First-principles data

| Formula | Symmetry | Case | Method | Remark | Calculated band gap [eV] | measured |
|---|---|---|---|---|---|---|
| magnesium lead tin selenide (MgPb3Sn2Se6) | P3m1, trigonal | - | r2SCAN meta-GGA | - | 0.2 | - |
| Pb2YSbO6 | Fm-3m | - | evGW0@r2SCAN | - | 2.8 | - |
| AsCs2Mg4Na2Sb3 | I4mm, tetragonal | - | SCAN | - | 1.0 | - |
| BLiMgN2 | I-4m2, tetragonal | - | r2SCAN meta-GGA | - | 3.0 | - |
| alpha-MnO4S | - | -2.4% isotropic strain within the (001) plane | HSEsol | - | 4.8 | - |
| tantalum titanium oxide (TaTi2O6) | P-31m, trigonal | P-31m-type order, 67% pairs of dissimilar atoms | HSE06 hybrid DFT | - | 0.0 | - |
| tantalum phosphide (Ta3P4) | Immm, orthorhombic | - | MS-PBEl | - | 0.0 | - |
| VTe2 | P63mc | +0.75% biaxial strain in the (0001) plane | HSE06 hybrid DFT | - | 0.0 | - |
| GaInNSb | P3m1, trigonal | - | optB88-vdW | - | 0.0 | - |
| Ru-Ga compound RuGa2 | Fddd, orthorhombic | -0.5% isotropic strain within the (001) plane | QSGW | - | 0.5 | unstrained RuGa2 (Fddd): band gap 0.42 eV |
| CrO8RbS2 | P-3, trigonal | at the lattice parameters of KCrS2O8 | PBEsol+U+SOC | - | 3.1 | - |
| Ti-Ru-Al compound TiRu5Al4 | P4/mmm, tetragonal | pressurized to 10 GPa | HSE06 hybrid DFT | - | 0.0 | - |
| Se4TeZr | C2/m, monoclinic | - | GW (G₀W₀@r2SCAN) | - | 1.0 | - |
| AlB2N3 | Cm | - | HSE06@PBE | - | 3.6 | - |
| Fe2In | P-3m1 | on the lattice of Fe2Al | revTPSS | - | 0.0 | - |
| VO2 | C2/m | - | HISS | doubtful | 1.8 | VO2 (monoclinic M1, P21/c): band gap 0.6 eV |
| Lu3As2Se | P-3m1 | - | HSE03 | - | 0.0 | - |
| AgCdNaSSe | P3m1, trigonal | uniaxial strain ε = +1.5% along [1-100] | HSE06 hybrid DFT | - | 0.7 | - |
| Cr7Ge | Pm-3 | - | HISS | - | 0.0 | - |
| Al-W-Mo-Co compound AlWMo2Co12 | P-6m2, hexagonal | - | DFT (PBEsol) | - | 0.0 | - |
| strontium niobium nitride (Sr3NbN3) | Cmcm, orthorhombic | - | HSE06 hybrid DFT | - | 1.6 | - |
| SrAg2SnS3Se | P1 | +0.75% uniaxial strain along [010] | HSE06 hybrid DFT | - | 1.1 | - |
| W-Pt-Co compound WPt2Co | Cmcm, orthorhombic | - | AM05 | - | 0.0 | - |
| ZnSe | P63/mmc | - | optB88-vdW | - | 0.0 | ZnSe (zincblende, F-43m): band gap 2.67 eV |